Calculated properties

Calculations on Fe2CoPd3Ni2 (Amm2) with DFT-PBEsol yield a V/N of 12.4 Å3/atom.
Calculations on V2W3N5 (P-6m2) (+2.4% uniaxial strain along [0001]) with DFT-PBE yield a V/N of 9.9 Å3/atom.
Calculations on Co2RuO4 (Imma) (+1% uniaxial strain along [010]) with DFT-PBE yield a V/N of 10.2 Å3/atom.
When NiAl (Pm-3m) at ambient pressure is measured, the volume is 11.96 Å³/atom (diffraction). With DFT-r2SCAN, we obtain for β-nickel monoaluminide (at 4 GPa) a V/N of 11.5 Å3/atom.
Measurements on unstrained HgMn (Pm-3m) find a volume of 18.21 Å³/atom (diffraction). Calculations on CsCl-type HgMn (+1% uniaxial strain along [001]) with DFT-PBEsol yield a V/N of 16.9 Å3/atom.
Experiment gives ThRu2 (Fd-3m) a volume of 18.67 Å³/atom (diffraction). Calculations on ThRu2 (Fd-3m) with DFT-PBEsol yield a V/N of 18.1 Å3/atom.
Calculations on Li12Mn4SO11 (Amm2) (+1% biaxial strain in the (010) plane) with PET-OMat-S (machine-learned potential) (remark: not the ground state) yield a V/N of 11.3 Å3/atom.
Calculations on Hf3ZrO8 (C2/c) with SevenNet-l3i5 (machine-learned potential) yield a V/N of 11.4 Å3/atom.
Experimentally, unstrained NbAs2 (C2/m) has a volume of 18.01 Å³/atom (295 K, diffraction). With DFT-PBEsol, we obtain for niobium diarsenide (C2/m) (+1% uniaxial strain along [100]) a V/N of 17.8 Å3/atom.
Calculations on In2GaAl3P2N4 (P1) with DFT-PBE yield a V/N of 15.2 Å3/atom.
With SevenNet-l3i5 (machine-learned potential), we obtain for ReRu (Pm-3m) a V/N of 14.4 Å3/atom.
When Co3S4 (Fd-3m) is measured, the volume is 14.84 Å³/atom (diffraction). Calculations on linnaeite (tricobalt tetrasulfide) with DFT-PBE yield a V/N of 14.4 Å3/atom.
With MACE-MPA-0 (machine-learned potential), we obtain for Pb2LaTaO6 (C2/m) a V/N of 15.8 Å3/atom.
With DFT (LDA), we obtain for K3BiCl6 (Fm-3m) a V/N of 31.9 Å3/atom.
Calculations on GeSi3C3Sn (P3m1) (+1% uniaxial strain along [1-100]) with GFN1-xTB (tight binding) yield a V/N of 14.4 Å3/atom.
Calculations on Pb2FeMoO6 (C2/m) with PBE+U yield a V/N of 13.0 Å3/atom.
Calculations on ZrRu6Si6 (P6/mmm) with MACE-MPA-0 (machine-learned potential) yield a V/N of 14.4 Å3/atom.
With MACE-MPA-0 (machine-learned potential), we obtain for Mn3Fe2Ni (Pmm2) a V/N of 11.1 Å3/atom.
Calculations on La2AuGe3Si3 (Amm2) with PET-MAD-S 1.6 (machine-learned potential) yield a V/N of 21.8 Å3/atom.
With PET-MAD-S 1.6 (machine-learned potential), we obtain for Sn7Si (Cm) (+0.75% biaxial strain in the (001) plane) a V/N of 33.7 Å3/atom.
With SevenNet-l3i5 (machine-learned potential), we obtain for InBiO2 (P63/mmc) a V/N of 19.7 Å3/atom.
Experimentally, unstrained Ru (P63/mmc) has a volume of 13.57 Å³/atom (diffraction). Calculations on hcp ruthenium (-0.75% biaxial strain in the (10-10) plane) with PET-OMAD-S (machine-learned potential) yield a V/N of 13.2 Å3/atom.
With PET-OMat-S (machine-learned potential), we obtain for TaSi4C5 (P3m1) (-0.75% biaxial strain in the (0001) plane) a V/N of 11.1 Å3/atom.
In experiments on LaCoO3 (Pm-3m), the volume is 11.15 Å³/atom (diffraction). With DFT-PBE, we obtain for lanthanum cobaltite (Imma) a V/N of 11.5 Å3/atom.